Computed values

crystal	space group	case	theory	remark	magnetic moment [μB/atom]	measured
lanthanum titanium gallium oxide (La$_2$TiGaO$_6$)	P4/mmm, No. 123	-	MS2	-	0.1	-
cadmium vanadium selenide (CdV$_2$Se$_4$)	Fd-3m, No. 227	same cell size and shape as CdCr$_2$Se$_4$	WC	-	0.6	-
Li2Ni3SbO8	R-3m	+3% biaxial strain in the (0001) plane	PBE	-	0.2	-
GdCuSn intermetallic	P6$_3$mc, No. 186	+2% axial strain in the [1-100] direction	revTPSS	-	2.4	-
LiV2O4	Fd-3m	started as Fd-3m	PBEsol	-	0.4	-
LaMnSi2	Cmcm	-1% biaxial strain in the (100) plane	SCAN	-	0.5	LaMnSi2 (Cmcm): net moment 0.45 μB/atom (extrapolated to infinite field, at 4.2 K, by magnetic measurements, on a polycrystal)
CoCu intermetallic	P-6m2, No. 187	-	RPBE	-	0.8	-
LuCo$_4$Ni intermetallic	P-6m2, No. 187	-	PBE	-	1.0	-
calcium silver cobalt arsenide (CaAgCoAs$_2$)	I-4m2, No. 119	(001) in-plane biaxial strain of -1.5%, no out-of-plane cell relaxation	PBE	-	0.0	-
manganese tungsten oxide (Mn$_3$WO$_6$)	R3, No. 146	-	r²SCAN+rVV10	-	0.5	-
delta-FeSe	-	+1.5% isotropic strain within the (0001) plane	LDA	-	1.1	-
rubidium iron fluoride (RbFeF$_4$)	P4/mmm, No. 123	+3% isotropic strain within the (001) plane	r2SCAN	-	0.0	-
Bi2TiAlO6	Amm2, No. 38	-	AM05	-	0.0	-
Ti4Co5Ni	P4/mmm	+0.8% uniaxial strain along [100]	PBE	doubtful	0.4	-
manganese nickel hydride (MnNiH$_4$)	P4/mmm, No. 123	-	vdW-DF2	doubtful: a reported test of magnetic order or of stability may not show what is said of it	0.5	-
MnFePtPd intermetallic	P4mm, No. 99	-	PBEsol	not the ground state	1.9	-
CrTiCN	Cm	+2.4% biaxial strain in the (001) plane	PBEsol	-	0.0	-
vanadium sulfide (VS$_2$)	-	freestanding sheet	r2SCAN	-	0.3	-
Ba2FeNbO6	P4/mmm	spins alternating (110) planes	r2SCAN	-	0.0	-
NiAs-type CrSb	-	at p = 5 GPa	PBEsol	-	1.2	-
Fe$_4$CoNi$_3$ intermetallic	P4mm, No. 99	(100) in-plane biaxial strain of +2.4%, no out-of-plane cell relaxation	PBEsol	-	1.7	-
gadolinium ytterbium aluminum oxide (GdYbAl$_2$O$_6$)	P-3m1, No. 164	at p = 10 GPa	PBEsol	4f moments left out	0.7	-
goethite (HFeO$_2$)	Pnma, No. 62	alternating spin-up and spin-down (010) planes	PBE	-	0.0	-
H$_{12}$CuSnN$_2$O$_6$	P-1, No. 2	-	HSE06	-	0.0	-